Simulation summary

The point defect B(Ga) in 2H-GaS (1 of 16 replaced) was studied in GW (G0W0@r²SCAN), where its calculated widest band gap in the vicinity of the Fermi level equals 2.331 eV and its calculated energy gap between occupied and unoccupied states equals 2.331 eV. Experiment gives undoped GaS (beta polytype, hexagonal, P63/mmc) a band gap of 2.53 eV (300 K, photomodulated reflectance).

The neutral point defect Va(Ba) (10-fold site) in Ba₃VO₅ (space group I4/mcm) (36-atom supercell) was studied in PBEsol, where its mean density of states in a window of roughly ±0.4 eV centred on EF equals 0.359 states/eV per atom, its near-EF spin polarization equals 58.48 %, its total magnetization of the cell equals 1.991 μB and its largest atomic spin magnetic moment equals 0.355 μB.

The point defect Zn(In) in KInO₂ (space group R-3m) (1 of 7 replaced) was studied in r2SCAN, where its a equals 3.288 angstrom, its c lattice constant equals 18.27 angstrom, its ⟨d⟩ from the doped site to its 6 NNs equals 2.160 angstrom and its change in average atomic volume equals -1.543 %.

Au₃Ag₂In₂ (space group C2/m) was studied in PBEsol, where its V/N equals 19 A^3/atom.